Simulation summary

[PET-OMat-S (machine-learned potential)] Ru2RhNiAl4 (P4mm): mean atomic volume = 13.2 A^3/atom
[LDA] Au5Cu (P-62m): mean atomic volume = 16.0 A^3/atom
[r²SCAN] Sc2Ni3MnGe4 (P-4m2) (remark: doubtful): mean atomic volume = 15.2 A^3/atom
[EAM (force field)] PtPdCo3 (Imm2): mean atomic volume = 12.7 A^3/atom
[PET-MAD-S 1.6 (machine-learned potential)] Mg3Y3RhCuZn (P-62c): mean atomic volume = 21.4 A^3/atom
[PET-OMat-S (machine-learned potential)] Nd2MnReSn2 (P-4m2): mean atomic volume = 24.3 A^3/atom
[rev-vdW-DF2] BiPOS2 (P4/nmm), at 1 GPa: mean atomic volume = 18.0 A^3/atom
[PET-OMat-S+D3(BJ) (machine-learned potential)] C6H20Cl2N2O10 (C2/c), at 1.5 GPa: mean atomic volume = 8.0 A^3/atom; vs lab value: C6H20Cl2N2O10 (C2/c) at ambient pressure: volume 8.63 Å³/atom (150 K, diffraction)
[PET-OMAD-S (machine-learned potential)] Ba2Cu2Cd2Te5 (P1), at 1 GPa: mean atomic volume = 29.5 A^3/atom
[rVV10] C4H2N2Se4 (P21/c), at 4.5 GPa: mean atomic volume = 13.8 A^3/atom
[r²SCAN] Li4CuBr5 (R3m): mean atomic volume = 24.2 A^3/atom
[r2SCAN+D3(BJ)-ATM] Ti3C2O (C2/m): mean atomic volume = 9.9 A^3/atom
[GFN1-xTB (tight binding)] NbW7 (P4/mmm), +3.6% uniaxial strain along [110]: mean atomic volume = 16.9 A^3/atom
[PBEsol] Ti8AgAuIn6 (I4/mmm): mean atomic volume = 17.9 A^3/atom
[PBEsol] Ir2Rh3Ag (P3m1), -0.75% uniaxial strain along [0001]: mean atomic volume = 14.2 A^3/atom
[PET-OMAD-S+D3(BJ) (machine-learned potential)] C4H7BrINS2 (Cc): mean atomic volume = 12.9 A^3/atom; vs lab value: volume 14.56 Å³/atom (293 K, diffraction)
[PET-MAD-S 1.6 (machine-learned potential)] Mg2Zn4SSe5 (Cm): mean atomic volume = 23.3 A^3/atom
[HISS] UMn2Ge2 (I4/mmm), +1.2% biaxial strain in the (001) plane (remark: doubtful): mean atomic volume = 20.2 A^3/atom; vs lab value: unstrained UMn2Ge2 (I4/mmm): volume 17.12 Å³/atom (diffraction)
[r²SCAN] Mg3SnF2 (Cmcm), at 1 GPa: mean atomic volume = 16.4 A^3/atom
[r²SCAN] InNbO4 (Cc): mean atomic volume = 12.2 A^3/atom; vs lab value: InNbO4 (P2/c): volume 11.96 Å³/atom (diffraction)
[rVV10] C6H16Cu2N2O12 (P-1), at 1 GPa: mean atomic volume = 8.7 A^3/atom; vs lab value: C6H16Cu2N2O12 (P-1) at ambient pressure: volume 9.22 Å³/atom (293 K, diffraction)
[BEEF-vdW] Mg4RuAg3 (P4/mmm): mean atomic volume = 18.1 A^3/atom
[r²SCAN] HfSn2SiO8 (Pmmn): mean atomic volume = 11.0 A^3/atom
[SCAN] Cu3Au-type Pt3Sn: mean atomic volume = 15.8 A^3/atom; vs lab value: volume 16.00 Å³/atom (diffraction)
[HSE06] TaRh2 (Immm): mean atomic volume = 15.1 A^3/atom
[MACE-MPA-0 (machine-learned potential)] K2OsO2F4 (C2/m): mean atomic volume = 16.8 A^3/atom
[MACE-MPA-0 (machine-learned potential)] FeBiO4 (I41/a) (remark: doubtful: this method may have relaxed the cell to another structure than the given one): mean atomic volume = 11.8 A^3/atom
[PET-OMat-S+D3(BJ) (machine-learned potential)] CTe2 (Pnma): mean atomic volume = 31.8 A^3/atom
[r2SCAN+D3(BJ)] C8H4F2O2 (C2/c): mean atomic volume = 11.5 A^3/atom
[MACE-MPA-0 (machine-learned potential)] HfCo2Ni2In3 (P-4m2): mean atomic volume = 15.4 A^3/atom
[r²SCAN] CdZnTe2 (P-4m2): mean atomic volume = 31.8 A^3/atom
[BEEF-vdW] In5AlP3Sb3 (Amm2): mean atomic volume = 25.6 A^3/atom